Simulation summary

We ran PBEsol on Hf2VMo2 [R-3m] (+2.4% uniaxial strain along [11-20]) and found that its calculated band gap Eg is 0.0 eV. When SrPbTi2O6 [Pmm2] is calculated with LDA, the calculated band gap Eg is 2.0 eV. Experimentally, Pb0.5Sr0.5TiO3 (alloy) has an optical gap of 3.55 eV (film). When AlLaNi2As2 [P-3m1] is calculated with HISS, the calculated band gap Eg is 0.0 eV. We ran PBEsol on PrOF [P4/nmm] and found that its calculated band gap Eg is 0.0 eV. When V [Im-3m] (-1.5% uniaxial strain along [111]) is calculated with r²SCAN+rVV10, the calculated band gap Eg is 0.0 eV. When unstrained V (Im-3m) is measured, the band gap is 0 eV (a metal, no gap). When Mg2Zn2S3Te [P3m1] (at 4 GPa) is calculated with HSE06, the calculated band gap Eg is 1.2 eV. We ran r²SCAN on W2Al [I4/mcm] (on the lattice of Nb2Al) and found that its calculated band gap Eg is 0.0 eV. When HfZrSnC [P63mc] is calculated with HSE06, the calculated band gap Eg is 0.0 eV. We ran PBEsol on La3YAl4S12 [Pm] and found that its calculated band gap Eg is 2.1 eV. We ran WC on CuAu [P6/mmm] and found that its calculated band gap Eg is 0.0 eV. We ran r²SCAN+rVV10 on GeSb2Se4 [R-3m] and found that its calculated band gap Eg is 0.3 eV. We ran HSE06 on BaPb2V6O18 [C2] (+3% shear strain between [001] and [010]) and found that its calculated band gap Eg is 4.1 eV. When CuPO2 [I-42d] (on the lattice of CuBO2) is calculated with HSE06, the calculated band gap Eg is 0.0 eV. We ran r²SCAN+D3(BJ)-ATM on K2LiAlH6 [Fm-3m] and found that its calculated band gap Eg is 3.2 eV. We ran HSE06 on TeSe3 [R-3c] and found that its calculated band gap Eg is 0.0 eV. We ran rSCAN on cristobalite-type BAsO4 [I-4] (+1.2% biaxial strain in the (110) plane) and found that its calculated band gap Eg is 5.3 eV. When Ti4Al3 [P6/mmm] (+4.5% shear strain between [1-100] and [0001]) is calculated with HISS, the calculated band gap Eg is 0.0 eV. When LaFI2 [P63/mmc] is calculated with r²SCAN+D3(BJ), the calculated band gap Eg is 3.0 eV. When KLaSe2 [P-3m1] is calculated with mBJ, the calculated band gap Eg is 3.0 eV. We ran HSE06 on ZnPbAs2 [R3m] (on the lattice of ZnSnAs2) and found that its calculated band gap Eg is 0.0 eV. When ZrMo2B2 [I4/mmm] is calculated with PBEsol, the calculated band gap Eg is 0.0 eV. We ran vdW-DF on 3R-MoSSe (+1.5% biaxial strain in the (0001) plane, other dimensions held) and found that its calculated band gap Eg is 0.6 eV. In the lab, MoSSe (Janus 1H monolayer, P3m1) shows an optical gap of 1.75 eV (monolayer, 77 K, photoluminescence). We ran HSE06 on Fe2RuAl3 [P4/mmm] (remark: doubtful: it relaxed to a cell whose proportions differ from the given one's by over 8%) and found that its calculated band gap Eg is 0.0 eV. We ran LDA on BaAu3Si [R3m] and found that its calculated band gap Eg is 0.0 eV. When ZrCuIn2 [P4/mmm] is calculated with HSE06, the calculated band gap Eg is 0.0 eV. When In7P4Sb3 [R3m] is calculated with PBEsol, the calculated band gap Eg is 0.0 eV. When Y2S2Se [Immm] (on the lattice of Sc2S2Se) is calculated with HSEsol, the calculated band gap Eg is 1.8 eV. When K2Zn2PAs [P-6m2] is calculated with WC, the calculated band gap Eg is 0.6 eV. When Cu2InBSe4 [I-4] is calculated with MS-B86bl, the calculated band gap Eg is 0.8 eV. When Dy2AsO2 [I4/mmm] is calculated with PBEsol, the calculated band gap Eg is 0.0 eV. We ran DD-PBE0 on LaLuCu2O2Te2 [P4mm] and found that its calculated band gap Eg is 1.9 eV. We ran HSE06+D3(BJ) on ZrSn2S4Se2 [P3m1] (at 1 GPa) and found that its calculated band gap Eg is 1.1 eV.